Calculated properties

TASK run on BSi2As in No. 122 finished: calculated smallest direct gap = 0.453 eV
DFT-LDA run on V10AgAu in No. 12 finished: calculated band gap = 0.0 eV
DFT (PBEsol) run on Al2B2P3As in P3m1 finished: formation energy = -0.1 eV/atom
DFT (PBEsol) run on Pd6CuAg2Zn3 in No. 2 finished: bulk modulus = 162 GPa
r2SCAN meta-GGA run on AlB2PAs2 in Imm2, at 15 GPa finished: volume = 14 Å³/atom
HSE06+BSE run on β-BeO, +1.5% uniaxial strain along [100] finished: binding energy of the lowest direct exciton = 0.738 eV, energy of the lowest bright exciton = 8.445 eV, refractive index at 589 nm with excitons = 1.754; vs measured: unstrained BeO (phase not stated): refractive index 1.73 (single crystal, median index); unstrained BeO (wurtzite, P63mc): exciton binding energy 0.175 eV
r2SCAN meta-GGA run on B1 ZnO, -1.5% uniaxial strain along [111], other dimensions held finished: energy relative to the unstrained cell = 2.213 meV/atom, uniaxial stress, positive in tension = -4.897 GPa
r2SCAN meta-GGA run on trigonal BaSi2 in P-3m1, +3.6% shear strain between [0001] and [1-100] (remark: without LO-TO splitting) finished: highest zone-center phonon frequency = 408 cm-1; vs measured: BaSi2 (orthorhombic, Pnma): highest zone-centre phonon 486 cm⁻¹ (film, Raman microscopy)